Computed values

Calculations on NaBiSeTe [R3m] with r2SCAN yield a lattice constant a of 4.338 Å, a unit-cell edge length c of 21.96 Å, a calculated density of 6.104 g/cm³ and a mean nearest-neighbour distance of 3.033 Å.
Calculations on LuWO$_4$ [No. 13] (at a pressure of 20 GPa) with r2SCAN yield a volume of 10.7 Å^3/atom.
With HSE06+D3(BJ), we obtain for SiTe2 [Ibam] (-0.75% biaxial strain in the (001) plane) a volume of 30.6 Å^3/atom.
With PBEsol, we obtain for HfIrRh$_2$ [No. 123] an in-plane ρλ product of 8.036 10⁻¹⁶ Ω m², a product of resistivity and electron mean free path along the c direction of 6.640 10⁻¹⁶ Ω m², a ν$_H$ of 0.269, a longitudinal sound speed in the polycrystalline material of 5.349 km s⁻¹, a transverse elastic wave velocity in the polycrystal of 3.007 km s⁻¹ and a Debye temperature derived from elastic moduli of 405.1 K.
With r2SCAN, we obtain for Al2AsSb [Pmn21] (at 4.5 GPa) a volume of 24.5 Å^3/atom.
Calculations on RhNi2Al3 [P-3m1] with PBEsol yield a density of states N(E) averaged over approximately E$_F$ ± 0.2 eV of 0.554 states/eV per atom, a Voigt–Reuss–Hill shear modulus of 54.39 GPa, an E$_{Hill}$ of 148.5 GPa, an elastic stiffness c11 of 310.7 GPa, an elastic stiffness c12 of 135.0 GPa and an elastic stiffness c13 of 103.8 GPa.
With HSE06, we obtain for ScZrNi2 [Fm-3m] a calculated VBM–CBM gap of 0.00 eV.
With r2SCAN+SOC, we obtain for Hf$_3$C$_2$ [No. 164] a formation energy from the elements of -0.93 eV/atom.
Calculations on CdZn$_2$S$_3$ [No. 119] with evGW0@r2SCAN yield a calculated smallest direct gap of 3.044 eV.
Calculations on ScRuP [No. 189] with PBEsol+DMFT yield a long-time d-shell moment in the paramagnet (maximum over sites) of 0.073 Bohr magnetons, a largest unscreened (instantaneous) d-shell local moment of 1.443 Bohr magnetons and a quasiparticle mass enhancement of 1.084.
With rSCAN, we obtain for Mg2ZrN2 [P-3m1] (-2% uniaxial strain along [0001]) a volume of 13.4 Å^3/atom.
Calculations on CaBiO$_2$I [No. 107] (keeping the PbBiO$_2$I lattice) with PBEsol yield a median ħω of optical transitions of 5.577 eV.
Calculations on LaScGe$_2$O$_7$ [No. 5] with evGW0@r2SCAN yield a calculated smallest direct gap of 6.612 eV.
Calculations on MgCd2Zn4O7 [Cm] (+0.5% biaxial strain in the (001) plane) with HSE06 yield a lattice constant a of 10.38 Å, a lattice parameter b of 3.103 Å, a unit-cell edge length c of 9.374 Å, a calculated density of 6.885 g/cm³, a mean nearest-neighbour distance of 2.124 Å and a minimum first-shell distance around O of 2.075 Å.
Calculations on ordered Sn$_{0.375}$Si$_{0.125}$Ge$_{0.5}$ [No. 38] (biaxial ε$_∥$ = -0.5%, (100) plane) with HSE06 yield a volume of 26.7 Å^3/atom.
With r2SCAN, we obtain for PtInSn [F-43m] a calculated density of 10.68 g/cm³, a mean nearest-neighbour distance of 2.787 Å, an average nearest-neighbor distance around Sn (CN = 4) of 2.787 Å and an average nearest-neighbor distance around In (CN = 4) of 2.787 Å.
With MACE-MPA-0 (machine-learned potential), we obtain for Ga$_7$P$_3$As$_3$Sb [No. 160] (uniaxial [0001] strain of +1.2%) a volume of 23.3 Å^3/atom.
Calculations on SrLaPt$_2$Ga$_2$ [No. 164] with vdW-DF yield a density of states N(E) averaged over approximately E$_F$ ± 0.2 eV of 0.616 states/eV per atom.
Calculations on ordered Ga$_{0.5}$Al$_{0.5}$BN$_2$ [No. 8] with PBEsol yield a volume of 8.3 Å^3/atom.
With r2SCAN, we obtain for SrMoF6 [C2/m] (-0.75% biaxial strain in the (100) plane) (remark: doubtful: it relaxed to a cell whose proportions differ from the given one's by over 8%) a largest on-site spin moment of 1.244 Bohr magnetons, a strain-induced change in total energy of 0.673 meV/atom and a mean in-plane stress (negative in compression) of -1.025 GPa.
With DD-PBE0, we obtain for CuScS2 [I-42d] (+1.12% shear strain between [001] and [110]) a calculated VBM–CBM gap of 2.02 eV. When unstrained CuScS2 (P3m1) is measured, the band gap is 2.05 eV (powder, diffuse reflection spectroscopy).
With rev-vdW-DF2, we obtain for CsRb2KS2 [P-4m2] (+2.4% uniaxial strain along [100]) a volume of 39.0 Å^3/atom.
Calculations on CoNiAl$_5$ [No. 8] with HSE06 yield a calculated VBM–CBM gap of 0.00 eV.
Calculations on CuPd [No. 187] with LDA yield a volume of 12.7 Å^3/atom. In the lab, CuPd (Pm-3m) shows a volume of 13.34 Å³/atom (diffraction).